DFT results

Crystal & Space group & System & experiment & Functional & Remark & Result \\
\hline
CsLiCu$_2$Br$_4$ & I222 & - & - & MACE-MPA-0+D3(BJ) (machine-learned potential) & - & VRH shear modulus G 3.97 GPa; Hill-averaged Young's modulus 10.70 GPa; Poisson's ratio (Voigt–Reuss–Hill average) 0.347; speed of sound (longitudinal, polycrystalline) 2.087 km s⁻¹; shear sound speed (polycrystalline) 1.011 km s⁻¹; elastic-constant Debye temperature T$_D$ 107.3 K \\
Mn$_3$Pt & P4mm & - & Mn3Pt (cubic L1_2, Pm-3m): band gap = 0 eV (metallic, no gap) & HSE06 hybrid DFT & not the ground state & computed band gap 0.00 eV \\
LuAgOS & Cmme & - & - & DFT (PBEsol) & - & elastic-constant Debye temperature T$_D$ 260.7 K \\
TiGeTe & P4/nmm & on the lattice of HfGeTe & - & MACE-MPA-0 (machine-learned potential) & without LO-TO splitting & top zone-centre optical mode 221 cm-1 \\